formula & symmetry & system & method & remark & average volume per atom [Å^3/atom] & lab value \\
\hline
tetragonal Ni2PtFe & P4/mmm & - & PBEsol & - & 11.9 & - \\
trigonal BiIn5Ag2Ni2 & P3m1 & (0001) plane strained biaxially by -1.5% & r2SCAN+rVV10 & - & 20.5 & - \\
orthorhombic HgMgTe2 & Amm2 & - & SevenNet-0 (machine-learned potential) & - & 35.7 & - \\
monoclinic AlPt2Si & P21/m & - & MACE-MPA-0 (machine-learned potential) & - & 15.6 & - \\
Na4Y2ScInSe8 & C2/m & - & PBEsol & - & 24.1 & - \\
monoclinic ZrSn4STe9 & Cm & - & r2SCAN+rVV10 & - & 31.2 & - \\
Hf4Mo & R-3m & - & PBEsol & - & 20.0 & - \\
orthorhombic Cu12Al3Ti & Fmm2 & [100] axis strained uniaxially by -0.5% & PET-OMAD-S (machine-learned potential) & - & 12.0 & - \\
C3I3P3 & R-3c & at 3 GPa & HSE06+D3 & - & 23.6 & - \\
monoclinic CdMnMg2SeTe3 & Pm & - & MACE-MPA-0 (machine-learned potential) & not the ground state & 33.0 & - \\
orthorhombic BeSiN2 & Pca21 & - & PBEsol & - & 8.5 & BeSiN2 (Pna21): volume 8.36 Å³/atom (diffraction) \\
tetragonal Au2Pt9Mn & P4/mmm & - & BEEF-vdW & - & 16.2 & - \\
orthorhombic CdAgCuSiSe2Te2 & Ama2 & - & r2SCAN & - & 26.7 & - \\
monoclinic S2I & C2/m & - & PBEsol+D3 & - & 25.5 & - \\
tetragonal PtRb2F5 & P4/mmm & - & PBEsol & - & 19.5 & - \\
cubic TaP & Fm-3m & - & mBEEF & - & 15.7 & - \\
monoclinic InTe & C2/m & - & r2SCAN+D3(BJ) & - & 35.7 & InTe (Fm-3m): volume 29.22 Å³/atom (diffraction) \\
orthorhombic NiRh6V5 & Immm & [100] axis strained uniaxially by -3% & r2SCAN & - & 13.1 & - \\
trigonal ZrIn2Cl6 & P-31m & 6 GPa & vdW-DF-cx & - & 24.4 & - \\
BaMnAl6 & P4/mmm & - & r2SCAN & - & 21.1 & - \\
rhombohedral Rh3Co3Ti2 & R-3m & - & r2SCAN & - & 12.7 & - \\
TiS2 & P63/mmc & - & r2SCAN+D3(BJ) & - & 19.2 & TiS2 (C2/m): volume 39.12 Å³/atom (diffraction) \\
hexagonal PbZr4C2Se & P-6m2 & - & r2SCAN & - & 17.6 & - \\
Au5Zn & P-62m & -0.5% uniaxial strain along [0001] & PET-OMat-S (machine-learned potential) & - & 17.5 & - \\